Calculated properties

## TiFeGa (I4mm), on the lattice of VFeGa
DFT (LDA) results
density of states N(E) averaged over approximately E_F ± 0.2 eV: 1.042 states/eV per atom
Fermi velocity averaged over the Fermi surface: 1.908 10⁵ m/s

## Mg₃S₂Se (No. 8)
WC results
remark: doubtful: it includes the strain energy of another functional's geometry
E − E(Cc ordering): 2.536 meV/atom

## MgLa3N (Pmmm)
DFT (PBEsol) results
bulk modulus: 43 GPa

## Co₆Ru (No. 12)
MACE-MPA-0 (machine-learned potential) results
isotropic shear modulus μ (Hill approximation): 106.2 GPa
aggregate Young's modulus Y (VRH): 270.5 GPa
Voigt-Reuss-Hill Poisson ratio ν_VRH: 0.273
speed of sound (longitudinal, polycrystalline): 6.008 km/s
isotropic aggregate V_S: 3.355 km/s
Θ_D (elastic): 493.6 K

## BeHg3S4 (P-43m)
DFT (r2SCAN) results
mean atomic volume: 22.5 Å³ per atom

## Al₃InAs₃Sb (No. 38)
AK13 results
CBM effective mass: 0.16 m₀

## Al₂FeV₃C₂ (No. 156)
SOGGA results
density of states N(E) averaged over approximately E_F ± 0.2 eV: 0.498 states/eV per atom
spin polarisation near the Fermi level: -22.19 %
largest atomic spin magnetic moment: 1.537 Bohr magnetons

## Zr₂Hf₂SSe₇ (No. 156)
rev-vdW-DF2 results
remark: doubtful: the gap is so narrow that the bands may be inverted
directionally averaged hole effective mass (harmonic mean): 0.264 m₀

## BaPbSn2O6 (Amm2)
DFT (r2SCAN) results
remark: doubtful
lattice parameter c: 8.208 Å

## GdAgOSe (P4/nmm), on the lattice of LaAgOSe
DSH results
magnetic moment per atom: 1.75 μB per atom

## Ba2In7Sn (P-4m2), -1% uniaxial strain along [110]
v2-sregTM results
remark: doubtful
density of states N(E) averaged over approximately E_F ± 0.2 eV: 0.289 states/eV per atom

## Ni₂PtCoSi₄ (No. 107), -1.2% (001) biaxial strain
DFT (r2SCAN) results
cell length a: 3.616 Å
lattice parameter c: 14.52 Å
mass per unit volume: 8.466 g/cm3
mean nearest-neighbor separation: 2.294 Å
minimum distance from Ni to its nearest neighbors: 2.280 Å
maximum first-shell Ni–neighbour separation r_max: 2.283 Å

## Al₃Ga₅N₈ (No. 160)
PET-OMAD-S (machine-learned potential) results
enthalpy of formation: -0.93 eV per atom

## Sr3Y2Cu2O5Se2 (I4/mmm)
DFT (PBEsol) results
mean atomic volume: 17.4 Å³ per atom

## Fe₂TiSr₃O₉ (No. 123), under uniaxial strain of +0.8% in the [110] direction
DFT (r2SCAN) results
average strain perpendicular to the loading direction: -0.190 %

## IrPd₂CoGe₈ (No. 5), pressure: 9 GPa
DFT (r2SCAN) results
mean atomic volume: 15.3 Å³ per atom

## BaZnSb2 (P4/nmm), +2.4% biaxial strain in the (001) plane, other dimensions held
r2SCAN+SOC results
energy difference ΔE with respect to the unstrained lattice: 11.34 meV/atom
average in-plane stress (tensile positive): 2.364 GPa

## GaAl₂Zn₃Au₃Ta₃ (No. 2)
DFT (r2SCAN) results
mean atomic volume: 15.9 Å³ per atom

## Li2HCl (R-3m), +2% biaxial strain in the (0001) plane
PET-OMat-S (machine-learned potential) results
mean atomic volume: 13.6 Å³ per atom

## SnW₃Se₈ (No. 187)
DFT (LDA) results
density of states N(E) averaged over approximately E_F ± 0.4 eV: 0.192 states/eV per atom

## PtS (No. 84), -2% (100) biaxial strain
DFT (PBEsol) results
energy difference ΔE with respect to the unstrained lattice: 9.572 meV/atom
average in-plane stress (tensile positive): -4.582 GPa

## Au₂PtSc (No. 123)
DFT (PBEsol) results
bulk modulus: 170 GPa

## AlRuCo (No. 107)
DFT (LDA) results
magnetic moment per atom: 0.63 μB per atom

## Co₄Pd (No. 12)
SevenNet-l3i5 (machine-learned potential) results
isotropic shear modulus μ (Hill approximation): 67.62 GPa
aggregate Young's modulus Y (VRH): 178.6 GPa
Voigt-Reuss-Hill Poisson ratio ν_VRH: 0.321
speed of sound (longitudinal, polycrystalline): 5.207 km/s
isotropic aggregate V_S: 2.675 km/s
Θ_D (elastic): 389.3 K

## LiBi4Ta3O14 (C2/c)
hybrid DFT (HSE06) results
theoretical min. direct gap: 4.506 eV
experimental value: band gap = 3.5 eV (UV-visible spectra)

## ZrAl₂SrO₆ (No. 155)
PBE0@PBE results
theoretical E_g: 6.12 eV

## AlTa4W5 (P4/mmm)
PET-OMAD-S (machine-learned potential) results
isotropic shear modulus μ (Hill approximation): 71.79 GPa
aggregate Young's modulus Y (VRH): 195.0 GPa
C11: 305.8 GPa
C12: 199.0 GPa
C13: 175.2 GPa
C33: 355.4 GPa

## Al₆Se₅S (No. 156), -1.5% (0001) biaxial strain
rev-vdW-DF2 results
CBM effective mass: 0.46 m₀

## Cd2Mg6S5Te3 (P3m1)
DFT (r2SCAN) results
enthalpy of formation: -1.19 eV per atom

## Sr₁₂Si₃GeO₄ (No. 6)
hybrid DFT (HSE06) results
theoretical E_g: 0.84 eV

## corundum-type In₂O₃ (No. 167)
M06-SX results
theoretical E_g: 3.07 eV
experimental value: band gap = 3.0 eV (corundum type, approximate)

## WOS (No. 129)
DFT (PBEsol) results
mass per unit volume: 9.243 g/cm3
mean nearest-neighbor separation: 2.243 Å
cell length a: 3.187 Å
lattice parameter c: 8.202 Å
average nearest-neighbor distance at the 4-coordinate W site: 2.083 Å